potassium tetrabromoplatinate(II) (K2PtBr4) (space group P4/mmm) by DFT (PBE) => density 3.91 g/cm³, energy above competing phases 5 meV/atom, cohesive energy 2.97 eV/atom
rock-salt strontium telluride (space group Fm-3m) by r²SCAN+rVV10 => theoretical band gap 2.08 eV; vs measured: smallest direct gap 3.6 eV (optical spectroscopy)
MgF2·4H2O (space group P2_1/c) by r²SCAN+D3 => volume 8.3 Å³ per atom
monoclinic germanium arsenide (space group C2/m), gap: HSE06, wavelength: 589, thickness: 500 by r²SCAN with independent particles and HSE06's gap, at long wavelengths => long-wave refractive index by independent particles 3.90, long-wave birefringence by independent particles 0.107
GdCrNiB6 (space group Imm2) by DFT (r2SCAN) => volume 9.2 Å³ per atom
Cu3PtTe2I3 (space group P3m1) by r²SCAN+rVV10 => magnetic moment 0.00 μB per atom
rutile hafnium oxide (space group P4_2/mnm) by DFT (r2SCAN) => magnetic moment 0.00 μB per atom
Cm3Pd2Ga5Al4 (space group Amm2) by DFT (r2SCAN) => largest atomic moment 7.02 μB, magnetisation 0.34 T, size of the spin polarisation at Fermi level 18 %, lead of parallel spins over the best other order -23 meV per magnetic atom
MgNi2Cl6 (space group C2/m) by r²SCAN+U => volume 21.9 Å³ per atom
BaTiO3 (space group Cmcm) by r²SCANh => formation energy -3.37 eV per atom; vs measured: BaTiO3 (P4mm): formation enthalpy -394.8 kcal/mol, or -3.424 eV/atom
sodium chromate (Na2CrO4) (space group Fd-3m) by DFT (PBE) => density 2.97 g/cm³, energy above competing phases 46 meV/atom, cohesive energy 4.60 eV/atom; vs measured: Na2CrO4 (Cmcm): cohesive energy 4.368 eV per atom (298 K); Na2CrO4 (orthorhombic, Cmcm): density 2.71 g/cm³
CaBeSiO4 (space group P63) by DFT (r2SCAN) => theoretical band gap 5.92 eV
gadolinium oxyhydroxide (GdO(OH)) (space group Pca2_1) by r²SCAN+rVV10 => theoretical least direct gap 4.80 eV
CoPt3O6 (space group Cmmm) by r²SCAN+U => shear modulus 82 GPa, Young's modulus 218 GPa
Y3N2Br3 (space group C2/m) by hybrid DFT (HSE06) => magnetic moment 0.00 μB per atom
NaMgNbO4 (space group Imma) by DFT (r2SCAN) => magnetic moment 0.00 μB per atom